DFT results

tetragonal SnHgSe2 (space group P4/mmm), at 1.5 GPa / DFT (LDA) / average DOS within approximately ±0.2 eV of the Fermi level: 0.254 states/eV per atom / average Fermi velocity: 7.881 10⁵ m/s
Sn3Ge2C (space group Imm2) / PBE+SOC / average DOS within approximately ±0.2 eV of the Fermi level: 0.103 states/eV per atom
hcp Zn (space group P63/mmc), +2.25% biaxial strain in the (11-20) plane, other dimensions held / DFT-PBEsol / average DOS within approximately ±0.2 eV of the Fermi level: 0.199 states/eV per atom / average Fermi velocity: 13.69 10⁵ m/s / elastic strain energy: 7.758 meV per atom / mean in-plane stress σ_∥ (positive = tensile): 4.354 GPa
tetragonal Nb2S5 (space group I4/mmm), at 2 GPa / DFT-r2SCAN / average DOS within approximately ±0.2 eV of the Fermi level: 0.403 states/eV per atom
tetragonal Sr2HfTaO6 (space group P4/mmm) / DFT-r2SCAN / average DOS within approximately ±0.2 eV of the Fermi level: 0.233 states/eV per atom
PbIrPAs (space group P3m1), +2% biaxial strain in the (0001) plane / LAK / average DOS within approximately ±0.2 eV of the Fermi level: 0.400 states/eV per atom / average Fermi velocity: 6.351 10⁵ m/s
tetragonal ordered EuS0.5Te0.5 (space group P4/mmm), uniaxial [001] strain of +2% / DFT-PBE (remark: doubtful) / average DOS within approximately ±0.2 eV of the Fermi level: 0.652 states/eV per atom / spin polarization P close to the Fermi level: 85.07 %
O'3-NaNiO2 (space group C2/m), biaxial ε_∥ = -3.6%, (001) plane / DFT (LDA) / average DOS within approximately ±0.2 eV of the Fermi level: 0.320 states/eV per atom / average Fermi velocity: 1.435 10⁵ m/s / spin polarization P close to the Fermi level: 81.26 % / largest local magnetic moment (spin contribution): 0.693 μ_B [measured: unstrained NaNiO2 (monoclinic Jahn-Teller distorted layered structure, C2/m): ordered moment = 1 μB (powder, for Ni, neutron diffraction)]
orthorhombic CrAs (space group Pnma), biaxial ε_∥ = -2.4%, (100) plane / SCAN / average DOS within approximately ±0.2 eV of the Fermi level: 0.477 states/eV per atom / spin polarization P close to the Fermi level: 39.35 % / largest local magnetic moment (spin contribution): 3.098 μ_B [measured: unstrained CrAs (orthorhombic MnP-type, Pnma): ordered moment = 1.7 μB (powder, for Cr, neutron diffraction)]
tetragonal RhPb2 (space group I4/mcm) / WC / average DOS within approximately ±0.2 eV of the Fermi level: 0.521 states/eV per atom
orthorhombic Fe2CoPd (space group Cmmm), biaxial ε_∥ = +2%, (010) plane / DFT-PBEsol / average DOS within approximately ±0.2 eV of the Fermi level: 0.753 states/eV per atom / spin polarization P close to the Fermi level: -55.73 % / largest local magnetic moment (spin contribution): 2.816 μ_B / mean in-plane stress σ_∥ (positive = tensile): 1.082 GPa
Sr2PbSnO6 (space group P4/mmm) / DFT-PBE (remark: doubtful) / average DOS within approximately ±0.2 eV of the Fermi level: 0.046 states/eV per atom
tetragonal SrSnP (space group P4/nmm) / SCAN / average DOS within approximately ±0.2 eV of the Fermi level: 0.266 states/eV per atom
tetragonal Re2Al (space group I4/mmm), keeping the Au2Al lattice / DFT-PBE / average DOS within approximately ±0.2 eV of the Fermi level: 0.605 states/eV per atom / average Fermi velocity: 4.822 10⁵ m/s
hexagonal Al2SbI (space group P-6m2), keeping the Ga2SbI lattice / rev-vdW-DF2 / average DOS within approximately ±0.2 eV of the Fermi level: 0.482 states/eV per atom
orthorhombic HfTaSi2 (space group Cmmm) / DFT-PBEsol / average DOS within approximately ±0.2 eV of the Fermi level: 0.487 states/eV per atom